DFT results

[GGA-PBEsol] Zn2Gd (Fd-3m, #227), -1% [110] uniaxial strain: magnetization M = 0.0 Bohr magnetons per atom
[HSE] Sc3Ru2Ga (P4/mmm) (remark: without LO-TO splitting): highest phonon wavenumber at q = 0 (without LO–TO splitting) = 324 cm-1
[rev-vdW-DF2] CdSn3O4 (P4mm, #99): formation enthalpy = -1.3 eV per atom
[HSE] Tl2SeCl4Br2 (I4/mmm, #139), (001)-plane biaxial strain: +1.5%: εzz (z normal to the (001) plane) = -1.254 %
[r²SCAN] TiIr2 (Fd-3m, #227): theoretical density = 15.20 g/cm3, mean nearest-neighbor separation = 2.703 Å, cell parameter a = 7.229 Å, minimum Ir–neighbor distance d_min = 2.556 Å
[PET-OMAD-S (machine-learned potential)] Tl2PbBr4 (C2/m), -3.6% uniaxial strain along [100]: average volume per atom = 34 Å³ per atom
[r²SCAN] Zr6NiGa2 (P-62m): cell parameter a = 7.811 Å, unit cell dimension c = 3.395 Å, theoretical density = 6.902 g/cm3, mean nearest-neighbor separation = 2.778 Å
[BEEF-vdW] VCd3 (Pm-3m, #221) (remark: not the ground state): average volume per atom = 21 Å³ per atom
[BEEF-vdW] FeCo2Pb (Fm-3m, #225): Debye characteristic temperature from elastic data = 270.0 K
[PBEsol+DMFT] D022 VPt3 (I4/mmm), -2% uniaxial strain along [001]: largest long-lived d-shell local moment in the paramagnetic state = 0.623 μB, maximum short-time (τ = 0) d-shell moment = 1.964 μB, quasiparticle mass enhancement factor m*/mb = 1.358
[r²SCAN] Cs2La2TeSe3 (P3m1, #156), +3% biaxial strain in (11-20), no Poisson relaxation: harmonic average of the effective mass of holes over crystal directions = 0.782 m_e, elastic strain energy = 14.29 meV atom⁻¹, mean biaxial stress (tension positive) = 1.919 GPa
[G0W0+BSE] C3H5N9 (P-1, #2), (001)-plane biaxial strain: -3%: binding energy of the first direct exciton = 1.459 eV, lowest optically allowed excitonic transition energy = 5.766 eV, refractive index n at 589 nm with electron-hole interaction = 1.666
[GGA-PBEsol] Fe4Pd4Pt5 (I4/m, #87): theoretical density = 14.82 g/cm3, mean nearest-neighbor separation = 2.614 Å, cell parameter a = 9.710 Å, unit cell dimension c = 3.861 Å, average distance from the Pt site to its 12 nearest neighbors = 2.707 Å
[GGA-PBEsol] GdLa2O4Cl (P4/mmm, #123): max. atomic spin moment ms = 6.830 μB
[PBEsol+D3(BJ)] C7H7NO2Se4 (P2_1/c, #14), lattice fixed to that of C7H7NO2S4: electron band mass = 2.17 m_e
[OFR2] α-Sr2VO4, (100)-plane biaxial strain: -1.5%: calculated energy gap = 0.0 eV [experiment: Sr2VO4 (I4/mmm): band gap 0.2 eV (film, optical conductivity)]
[r²SCAN] CdIn7 (Fm-3m) (remark: doubtful): DOS within ~0.2 eV of EF = 0.343 states/eV per atom
[r2SCAN+D3(BJ)-ATM] TaSn3SSe7 (P3m1, #156): DOS within ~0.4 eV of EF = 0.210 states/eV per atom
[GGA-PBEsol] Cu2CoAl4 (P4/mmm, #123): bulk elastic modulus = 132 GPa
[r2SCAN+D3(BJ)] 4Hc-tantalum diselenide, (0001)-plane biaxial strain: +1%: εzz (z normal to the (0001) plane) = -0.343 %
[r²SCAN] KCuPS4 (I-4): calculated energy gap = 0.3 eV
[PBEsol0] Pb3Nb2O8 (R-3m, #166): calculated minimum direct energy gap = 5.005 eV
[GGA-PBEsol] Ag3Zn (Fm-3m, #225): DOS within ~0.2 eV of EF = 0.276 states/eV per atom, avg. Fermi velocity vF = 13.55 10⁵ m/s, single-crystal elastic constant C11 = 112.6 GPa, single-crystal elastic constant C12 = 118.4 GPa, single-crystal elastic constant C44 = 54.09 GPa
[WC] WMoCo6 (P-6m2, #187): magnetization M = 0.2 Bohr magnetons per atom